First-principles data

r2SCAN+D3(BJ) run on cubic BaSnO3 [Pm-3m] finished: mean atomic volume = 14.0 Å^3/atom [experiment: volume = 13.87 Å³/atom (diffraction)]
GGA-PBE run on defect chalcopyrite CdIn2Te4 [I-4] finished: mean atomic volume = 37.2 Å^3/atom [experiment: volume = 34.10 Å³/atom (diffraction)]
GGA-PBEsol run on monoclinic Ga4AlP4Sb [Cm] finished: mean atomic volume = 21.7 Å^3/atom
PET-OMat-S (machine-learned potential) run on tetragonal Ru8Ge2BP [I4mm] finished: mean atomic volume = 13.8 Å^3/atom
GGA-PBE run on rhombohedral Zr3N2 [R-3c] finished: mean atomic volume = 14.6 Å^3/atom
GGA-PBE run on SnSi2GeO8 [Pmmm] finished: mean atomic volume = 9.7 Å^3/atom
MACE-MPA-0 (machine-learned potential) run on HfVO4 [Cmmm] finished: mean atomic volume = 11.6 Å^3/atom
CHGNet 0.3.0 (machine-learned potential) run on cubic Fe3Sn [Fm-3m] finished: mean atomic volume = 13.7 Å^3/atom [experiment: Fe3Sn (P63/mmc): volume = 13.98 Å³/atom (diffraction)]
GGA-PBEsol run on orthorhombic BiSbSe3 [Pnma] finished: mean atomic volume = 26.9 Å^3/atom
GGA-PBE run on tetragonal ordered GaSb0.5P0.5 [P-4m2] finished: mean atomic volume = 25.2 Å^3/atom
MACE-MPA-0+D3(BJ) (machine-learned potential) run on Ga5AlSb2As4 [P1] finished: mean atomic volume = 24.6 Å^3/atom
PET-OMAD-S (machine-learned potential) run on vacancy-ordered double perovskite Rb2TeBr6 [Fm-3m] finished: mean atomic volume = 34.3 Å^3/atom
GGA-PBE run on rock-salt LiCl [Fm-3m] finished: mean atomic volume = 17.0 Å^3/atom [experiment: volume = 17.00 Å³/atom (diffraction)]
MACE-MPA-0 (machine-learned potential) run on monoclinic InGaO3 [C2/m] finished: mean atomic volume = 12.0 Å^3/atom [experiment: InGaO3 (P63/mmc): volume = 11.42 Å³/atom (diffraction)]
GGA-PBE run on orthorhombic NiCuAl [Imm2] finished: mean atomic volume = 12.2 Å^3/atom
r²SCAN run on β-Sn3N4 finished: mean atomic volume = 16.6 Å^3/atom
MACE-MPA-0 (machine-learned potential) run on orthorhombic BaSrZrRuO6 [Pmmm] finished: mean atomic volume = 14.1 Å^3/atom
rigid-ion Morse (force field) run on orthorhombic Ti2SnO6 [C222] finished: mean atomic volume = 20.7 Å^3/atom
GGA-PBEsol run on triclinic Na4TiO4 [P-1] finished: mean atomic volume = 14.0 Å^3/atom
PET-OMat-S (machine-learned potential) run on CdSe [Fm-3m] finished: mean atomic volume = 23.7 Å^3/atom [experiment: CdSe (P63mc): volume = 28.05 Å³/atom (diffraction)]
GGA-PBE run on triclinic Ta2Nb2As3P [P1] finished: mean atomic volume = 17.2 Å^3/atom
PBE+D3(BJ) run on In2SeS [P3m1] finished: mean atomic volume = 27.7 Å^3/atom
GGA-PBE run on B20 CoSi [P213] finished: mean atomic volume = 10.9 Å^3/atom
GGA-PBE run on cubic Ca3NSb [Pm-3m] finished: mean atomic volume = 23.1 Å^3/atom [experiment: volume = 22.87 Å³/atom (diffraction)]
LDA run on monoclinic Al8C3Si3 [Cm] finished: mean atomic volume = 15.1 Å^3/atom
PET-OMAD-S (machine-learned potential) run on Ga2AsCl [Pmn21] finished: mean atomic volume = 21.0 Å^3/atom
GGA-PBEsol run on tetragonal ordered Mo0.5W0.5O3 [P4mm] finished: mean atomic volume = 13.9 Å^3/atom
GGA-PBE run on monoclinic Cd3TeSSe [Cm] finished: mean atomic volume = 30.4 Å^3/atom
SevenNet-l3i5 (machine-learned potential) run on monoclinic Co3Ir6Ag2Cu [Pm] finished: mean atomic volume = 13.8 Å^3/atom
MACE-MPA-0 (machine-learned potential) run on orthorhombic Ni2AuSn [Cmcm] finished: mean atomic volume = 14.8 Å^3/atom
MACE-MPA-0 (machine-learned potential) run on TiP-type HfAs [P6_3/mmc] finished: mean atomic volume = 20.0 Å^3/atom
GGA-PBEsol run on monoclinic YAlScGaN4 [Cm] finished: mean atomic volume = 11.4 Å^3/atom